{"compound": "CrO2", "space_group": "Pa-3", "method": "TM", "calculated band gap [eV]": 0.00}
{"compound": "ilmenite-type zinc metagermanate", "space_group": "R-3", "system": "+3% biaxial strain in the (11-20) plane", "method": "DFT-r2SCAN", "remark": "doubtful: two programs disagree under PBEsol", "mean in-plane stress, positive in tension [GPa]": 6.967}
{"compound": "L12 TiPd3", "space_group": "Pm-3m", "method": "DFT-HSE06", "volume [Å³ per atom]": 14.7, "experimental value": "volume 13.94 Å³/atom (diffraction)"}
{"compound": "Ti6Li2ZnSn3", "space_group": "C2/m", "method": "PET-OMat-S (machine-learned potential)", "energy of formation [eV per atom]": -0.22}
{"compound": "RhIn2", "space_group": "Fm-3m", "method": "DFT-HSE06", "bulk modulus [GPa]": 105}
{"compound": "TlBiCl6", "space_group": "P312", "method": "vdW-DF", "lowest optical phonon at the zone centre (negative if imaginary) [cm⁻¹]": 26.69}
{"compound": "BaCaAg2Te2F2", "space_group": "P4mm", "system": "on the lattice of BaSrAg2Te2F2", "method": "r²SCANh", "calculated smallest direct gap [eV]": 2.232}
{"compound": "rock-salt titanium nitride", "method": "PBEsol+DMFT", "largest lasting moment of a d shell in the paramagnet [μB]": 0.094, "largest instantaneous moment of a d shell [μB]": 1.427, "mass enhancement of the quasiparticles": 1.184}
{"compound": "BiGaSeO6", "space_group": "P312", "method": "RS-DDH", "calculated smallest direct gap [eV]": 3.381}
{"compound": "Pb4Cd2Se5S", "space_group": "C2/m", "method": "DFT-PBEsol", "remark": "doubtful: it relaxed to a cell whose proportions differ from the given one's by over 8%", "energy of formation [eV per atom]": -0.51}
{"compound": "ZrRu2Zn", "space_group": "P4/mmm", "method": "BEEF-vdW", "volume [Å³ per atom]": 15.7}
{"compound": "strontium magnesium molybdate", "space_group": "I4/m", "method": "DFT-PBEsol", "volume [Å³ per atom]": 12.2, "experimental value": "Sr2MgMoO6 (P-1): volume 12.27 Å³/atom (diffraction)"}
{"compound": "Na2MgSiS4", "space_group": "I-42m", "method": "r²SCAN+D4", "calculated band gap [eV]": 3.98}
{"compound": "TaPt3Zn2", "space_group": "P4/mmm", "method": "PET-OMat-S (machine-learned potential)", "energy of formation [eV per atom]": -0.61}
{"compound": "rock-salt barium oxide", "space_group": "Fm-3m", "system": "+0.5% biaxial strain in the (110) plane", "method": "DFT-HSE06", "calculated band gap [eV]": 3.34, "experimental value": "unstrained BaO (Fm-3m): band gap 3.95 eV"}
{"compound": "Rb2ZnSnTe4", "space_group": "I-42m", "method": "MS2", "remark": "doubtful: it includes the strain energy of another functional's geometry", "energy of formation [eV per atom]": -0.66}